DFT results

| crystal | space group | system | method | remark | result | experiment |
|---|---|---|---|---|---|---|
| GaAl₃Sb₂As₂ | Cmm2, orthorhombic | biaxial ε∥ = +3.6%, (001) plane | SCAN | - | conduction-band effective mass 0.12 m_e | - |
| B₃N₂P | Cm, monoclinic | +1.2% strain applied along the [010] axis | MACE-MPA-0+D3(BJ) (machine-learned potential) | doubtful: it relaxed to a cell whose proportions differ from the given one's by over 8% | total energy per atom referenced to zero strain 0.901 meV/atom; uniaxial tensile stress (negative in compression) 3.203 GPa | - |
| cubic CsPbBr3 | Pm-3m | - | PBEsol | - | a 5.882 Å; density ρ 4.732 g/cc; average distance from each atom to its closest neighbor 3.184 Å; minimum first-shell coordination distance d_min of Br 2.941 Å; maximum first-shell bond length around bromine 2.941 Å | a = 5.87 Å (diffraction); CsPbBr3 (orthorhombic, Pnma): density 4.87 g/cm³ (300 K) |
| wurtzite AlAs | P63mc | -2% biaxial strain in the (10-10) plane | AM05 | without LO-TO splitting | highest Γ-point phonon frequency 373 cm^-1 | unstrained AlAs (zinc blende, F-43m): highest zone-centre phonon 363 cm⁻¹ (Raman) |
| PdPb₂ | I4/mmm, tetragonal | - | LDA | - | N(E) within ~0.2 eV of EF 0.579 states/eV per atom; mean Fermi velocity ⟨vF⟩ 8.001 10⁵ m/s | - |
| SnPbCs₂I₆ | P4/m, tetragonal | - | LDA | - | single-crystal elastic constant C13 11.96 GPa; single-crystal elastic constant C33 51.45 GPa; single-crystal elastic constant C44 4.57 GPa | - |
| monoclinic HfO2 | P21/c | +2.4% biaxial strain in the (001) plane, other dimensions held | r²SCAN+rVV10 | - | conduction-band effective mass 1.51 m_e | - |
| Cu₂FeWSb₂ | P4mm, tetragonal | +3% strain applied along the [110] axis | PBEsol | - | volume per atom 16.1 Å3/atom | - |
| ordered RuCl₁.₅Br₁.₅ | Pm, monoclinic | - | LDA | doubtful | N(E) within ~0.4 eV of EF 0.587 states/eV per atom | - |
| Al₅GaAs₆ | Pmm2, orthorhombic | - | r²SCAN | - | hole effective mass mh* harmonically averaged over directions 0.244 m_e | - |
| Cs3LuBr6 | Fm-3m | at 1 GPa | PBEsol | doubtful | hole effective mass mh* harmonically averaged over directions 2.280 m_e | - |
| calcite-type titanium(III) borate | R3̄c, rhombohedral | - | CHGNet 0.3.0 (machine-learned potential) | - | volume per atom 9.6 Å3/atom | volume 9.42 Å³/atom (diffraction) |
| zirconium orthogermanate | I4̄m2, tetragonal | - | PBEsol | - | E_f -2.55 eV per atom | - |
| AlCoMoTi | Pmmm, orthorhombic | - | EAM (force field) | doubtful: it relaxed to a cell whose proportions differ from the given one's by over 8% | minimum optical phonon frequency ω_min at the Γ point (imaginary modes negative) 54.48 cm^-1 | - |
| Ge3Si | P-6m2 | +2% uniaxial strain along [0001], other dimensions held | r²SCAN | - | average distance from each atom to its closest neighbor 2.427 Å; minimum first-shell coordination distance d_min of Si 2.398 Å; maximum first-shell bond length around silicon 2.425 Å | - |
| SnPbSr₂O₆ | P4/mmm, tetragonal | - | PBEsol | doubtful | N(E) within ~0.2 eV of EF 0.027 states/eV per atom | - |
| Hg₄SSeTe₂ | P2/m, monoclinic | - | PBE | - | density ρ 9.319 g/cc; average distance from each atom to its closest neighbor 2.914 Å; a 7.236 Å; lattice parameter b 4.136 Å; c 7.363 Å; lattice angle β of the conventional cell 109.1 ° | - |
| tin monocarbide | Imm2, orthorhombic | - | PET-OMat-S (machine-learned potential) | doubtful: it includes the strain energy of another functional's geometry | E_f 1.00 eV per atom | - |
| GaScGeSiO₇ | P1, triclinic | (001) biaxial strain, ε∥ = -3%, ε⊥ = 0 | optB88-vdW | - | calculated lowest direct bandgap 4.385 eV | - |
| MoZrHf₂N₄ | P3m1, trigonal | biaxial ε∥ = +2%, (0001) plane | r²SCAN+rVV10 | - | N(E) within ~0.2 eV of EF 0.316 states/eV per atom | - |
| Co₂PBr | P6̄m2, hexagonal | - | MACE-MPA-0 (machine-learned potential) | without LO-TO splitting | highest Γ-point phonon frequency 271 cm^-1 | - |
| ordered GaTe₀.₂₅Se₀.₇₅ | P3m1, trigonal | - | PBE | - | hole effective mass mh* harmonically averaged over directions 0.146 m_e | - |
| MgGeSSe | R3m, rhombohedral | - | PET-MAD-S 1.6 (machine-learned potential) | without LO-TO splitting | highest Γ-point phonon frequency 266 cm^-1 | - |
| Ga₂InP₃ | P3m1, trigonal | biaxial ε∥ = -2.4%, (112̄0) plane | PBE | - | relative change in the (112̄0) interplanar spacing 1.535 % | - |